Calculated properties

Within HSE06, Ba2Br5 in Ibam (-0.75% biaxial strain in the (001) plane) is found to have a V/N of 32.9 Å³ per atom.
When Zn2GeO4 (R-3) is measured, the volume is 13.41 Å³/atom (diffraction). zinc germanate in Imma was studied in PBEsol, where its V/N equals 10.5 Å³ per atom.
Within MS0, Ta3Pt in Pm-3n is found to have a V/N of 16.8 Å³ per atom.
Al2NP in Pmn2_1 was studied in TPSS, where its V/N equals 14.7 Å³ per atom.